crystal; symmetry; functional; remark; result; experiment
TiVAl2; I4/mmm, no. 139; PET-OMat-S (machine-learned potential); -; "elastic stiffness coefficient c44 119.5 GPa; Voigt-Reuss-Hill Poisson ratio ν_VRH 0.297"; -
FePd4; I4/m, no. 87; EAM (force field); -; "elastic stiffness coefficient c44 81.66 GPa; ω_max(Γ) of the simulation cell 206.6 cm-1; Voigt-Reuss-Hill Poisson ratio ν_VRH 0.374; isotropic aggregate VP 4.908 km s⁻¹; polycrystalline shear wave velocity 2.199 km s⁻¹; θD from the mean sound velocity 305.4 K"; -
Li2PtBr6; P-31m; MACE-MPA-0+D3(BJ) (machine-learned potential); -; "elastic stiffness coefficient c44 0.71 GPa; Voigt-Reuss-Hill Poisson ratio ν_VRH 0.334"; -
Ag2HgSiS4; I-42m, no. 121; PET-OMAD-S (machine-learned potential); -; "elastic stiffness coefficient c44 23.48 GPa; Voigt-Reuss-Hill Poisson ratio ν_VRH 0.369; isotropic aggregate VP 4.060 km s⁻¹; polycrystalline shear wave velocity 1.852 km s⁻¹; θD from the mean sound velocity 222.9 K"; -
LaPtPdGa2; P4/nmm, no. 129; PET-OMat-S (machine-learned potential); -; "elastic stiffness coefficient c44 26.06 GPa; Voigt-Reuss-Hill Poisson ratio ν_VRH 0.445; isotropic aggregate VP 3.538 km s⁻¹; polycrystalline shear wave velocity 1.113 km s⁻¹; θD from the mean sound velocity 139.1 K"; -
GaScO3; R3c, no. 161; MACE-MPA-0 (machine-learned potential); -; "elastic stiffness coefficient c44 70.51 GPa; Voigt-Reuss-Hill Poisson ratio ν_VRH 0.306; isotropic aggregate VP 7.383 km s⁻¹; polycrystalline shear wave velocity 3.904 km s⁻¹; θD from the mean sound velocity 585.0 K"; -
Y3RhPd2Ga3; P-62m; MACE-MPA-0 (machine-learned potential); -; "elastic stiffness coefficient c44 52.09 GPa; Voigt-Reuss-Hill Poisson ratio ν_VRH 0.348; isotropic aggregate VP 4.225 km s⁻¹; polycrystalline shear wave velocity 2.038 km s⁻¹; θD from the mean sound velocity 251.3 K"; -
IrSn4; P4/nbm, no. 125; PET-OMAD-S (machine-learned potential); -; "elastic stiffness coefficient c44 31.70 GPa; Voigt-Reuss-Hill Poisson ratio ν_VRH 0.309; isotropic aggregate VP 3.568 km s⁻¹; polycrystalline shear wave velocity 1.877 km s⁻¹; θD from the mean sound velocity 220.8 K"; IrSn4 (P3121): Debye temperature = 255 K (single crystal, calorimetric, low-temperature specific heat)
Mn4AlC2As; P-6m2; r²SCAN; doubtful; "elastic stiffness coefficient c44 98.21 GPa; Voigt-Reuss-Hill Poisson ratio ν_VRH 0.216; isotropic aggregate VP 6.097 km s⁻¹; polycrystalline shear wave velocity 3.669 km s⁻¹; θD from the mean sound velocity 536.9 K"; -
Rh5Ni4; I4/mmm, no. 139; PET-OMat-S (machine-learned potential); -; "elastic stiffness coefficient c44 141.0 GPa; Voigt-Reuss-Hill Poisson ratio ν_VRH 0.295; isotropic aggregate VP 5.625 km s⁻¹; polycrystalline shear wave velocity 3.034 km s⁻¹; θD from the mean sound velocity 431.8 K"; -
Pt2AgSe3; P-3m1, no. 164; SOGGA; -; "elastic stiffness coefficient c44 24.09 GPa; Voigt-Reuss-Hill Poisson ratio ν_VRH 0.351; isotropic aggregate VP 3.180 km s⁻¹; polycrystalline shear wave velocity 1.522 km s⁻¹; θD from the mean sound velocity 189.2 K"; -
CaY2Ru; P4/mmm, no. 123; PET-MAD-S 1.6 (machine-learned potential); -; "elastic stiffness coefficient c44 17.43 GPa; Voigt-Reuss-Hill Poisson ratio ν_VRH 0.291; isotropic aggregate VP 3.802 km s⁻¹; polycrystalline shear wave velocity 2.064 km s⁻¹; θD from the mean sound velocity 224.4 K"; -
IrPd2Te6; P-31m, no. 162; MACE-MPA-0 (machine-learned potential); -; "elastic stiffness coefficient c44 14.04 GPa; Voigt-Reuss-Hill Poisson ratio ν_VRH 0.320; isotropic aggregate VP 2.875 km s⁻¹; polycrystalline shear wave velocity 1.481 km s⁻¹; θD from the mean sound velocity 167.1 K"; -
H3SeBr; R3m, no. 160; LDA; doubtful: it relaxed to a cell whose proportions differ from the given one's by over 8%; "elastic stiffness coefficient c44 12.03 GPa; Voigt-Reuss-Hill Poisson ratio ν_VRH 0.307"; -
MgSc2Se4; P-42m, no. 111; r²SCAN; -; "elastic stiffness coefficient c44 15.44 GPa; Voigt-Reuss-Hill Poisson ratio ν_VRH 0.334; isotropic aggregate VP 3.560 km s⁻¹; polycrystalline shear wave velocity 1.777 km s⁻¹; θD from the mean sound velocity 192.4 K"; -
TaMn5Al4; P4/mmm, no. 123; r²SCAN; doubtful; "elastic stiffness coefficient c44 102.8 GPa; Voigt-Reuss-Hill Poisson ratio ν_VRH 0.275; isotropic aggregate VP 5.002 km s⁻¹; polycrystalline shear wave velocity 2.785 km s⁻¹; θD from the mean sound velocity 379.6 K"; -
Zr4CN3; P-3m1; PET-OMat-S (machine-learned potential); -; "elastic stiffness coefficient c44 114.1 GPa; Voigt-Reuss-Hill Poisson ratio ν_VRH 0.244; isotropic aggregate VP 7.681 km s⁻¹; polycrystalline shear wave velocity 4.470 km s⁻¹; θD from the mean sound velocity 637.9 K"; -
CdZn4Se4Te; I-4m2; Stillinger-Weber (force field); -; "elastic stiffness coefficient c44 32.50 GPa; Voigt-Reuss-Hill Poisson ratio ν_VRH 0.304; isotropic aggregate VP 4.444 km s⁻¹; polycrystalline shear wave velocity 2.357 km s⁻¹; θD from the mean sound velocity 268.7 K"; -
Hf2TiCrN4; I-4m2; SevenNet-0 (machine-learned potential); -; "elastic stiffness coefficient c44 74.11 GPa; Voigt-Reuss-Hill Poisson ratio ν_VRH 0.340; isotropic aggregate VP 6.447 km s⁻¹; polycrystalline shear wave velocity 3.175 km s⁻¹; θD from the mean sound velocity 483.5 K"; -
1T-PtS2; -; r²SCAN+D3(BJ); -; "elastic stiffness coefficient c44 26.45 GPa; Voigt-Reuss-Hill Poisson ratio ν_VRH 0.210"; -
La4PdZn; P4/mcc; PET-OMAD-S (machine-learned potential); -; "elastic stiffness coefficient c44 16.14 GPa; Voigt-Reuss-Hill Poisson ratio ν_VRH 0.382; isotropic aggregate VP 2.776 km s⁻¹; polycrystalline shear wave velocity 1.212 km s⁻¹; θD from the mean sound velocity 133.0 K"; -
BaPtBi; P6_3/mmc, no. 194; PET-MAD-S 1.6 (machine-learned potential); -; "elastic stiffness coefficient c44 20.60 GPa; Voigt-Reuss-Hill Poisson ratio ν_VRH 0.356; isotropic aggregate VP 2.786 km s⁻¹; polycrystalline shear wave velocity 1.318 km s⁻¹; θD from the mean sound velocity 139.5 K"; -
KLi2SbSe4; I-42m, no. 121; PET-OMAD-S (machine-learned potential); -; "elastic stiffness coefficient c44 5.98 GPa; Voigt-Reuss-Hill Poisson ratio ν_VRH 0.340; isotropic aggregate VP 2.937 km s⁻¹; polycrystalline shear wave velocity 1.445 km s⁻¹; θD from the mean sound velocity 161.6 K"; -
Co2CuAl4; I4/mmm; MACE-MPA-0 (machine-learned potential); -; "elastic stiffness coefficient c44 44.22 GPa; Voigt-Reuss-Hill Poisson ratio ν_VRH 0.354; isotropic aggregate VP 5.827 km s⁻¹; polycrystalline shear wave velocity 2.768 km s⁻¹; θD from the mean sound velocity 389.5 K"; -
Sc4CoNi3; P4/mmm, no. 123; PET-OMat-S (machine-learned potential); -; "elastic stiffness coefficient c44 48.70 GPa; Voigt-Reuss-Hill Poisson ratio ν_VRH 0.324; isotropic aggregate VP 5.463 km s⁻¹; polycrystalline shear wave velocity 2.788 km s⁻¹; θD from the mean sound velocity 371.3 K"; -
gamma-H4NBr; -; PET-MAD-S 1.6+D3(BJ) (machine-learned potential); -; "elastic stiffness coefficient c44 13.95 GPa; Voigt-Reuss-Hill Poisson ratio ν_VRH 0.185"; -
In2Ga4P5As; P3m1, no. 156; SevenNet-0 (machine-learned potential); -; "elastic stiffness coefficient c44 24.63 GPa; Voigt-Reuss-Hill Poisson ratio ν_VRH 0.317; empirically estimated Vickers hardness 4.090 GPa"; -
Ca2RhZn3; P63/mmc; MACE-MPA-0 (machine-learned potential); -; "elastic stiffness coefficient c44 34.84 GPa; Voigt-Reuss-Hill Poisson ratio ν_VRH 0.294; isotropic aggregate VP 4.119 km s⁻¹; polycrystalline shear wave velocity 2.225 km s⁻¹; θD from the mean sound velocity 276.1 K"; -
Mg2NiCu; Fm-3m, no. 225; LDA; -; "elastic stiffness coefficient c44 74.43 GPa; Voigt-Reuss-Hill Poisson ratio ν_VRH 0.293"; -
CaCu2Si; R-3m, no. 166; PET-OMat-S (machine-learned potential); -; "elastic stiffness coefficient c44 19.77 GPa; Voigt-Reuss-Hill Poisson ratio ν_VRH 0.259; isotropic aggregate VP 5.281 km s⁻¹; polycrystalline shear wave velocity 3.010 km s⁻¹; θD from the mean sound velocity 380.0 K"; -
Li2CdSiS4; I-4, no. 82; PET-OMAD-S+D3(BJ) (machine-learned potential); -; "elastic stiffness coefficient c44 25.68 GPa; Voigt-Reuss-Hill Poisson ratio ν_VRH 0.333; isotropic aggregate VP 4.850 km s⁻¹; polycrystalline shear wave velocity 2.425 km s⁻¹; θD from the mean sound velocity 300.6 K"; -
Hf2FePtSb2; I-42d, no. 122; PET-OMat-S (machine-learned potential); -; "elastic stiffness coefficient c44 68.54 GPa; Voigt-Reuss-Hill Poisson ratio ν_VRH 0.284; isotropic aggregate VP 4.444 km s⁻¹; polycrystalline shear wave velocity 2.442 km s⁻¹; θD from the mean sound velocity 297.9 K"; -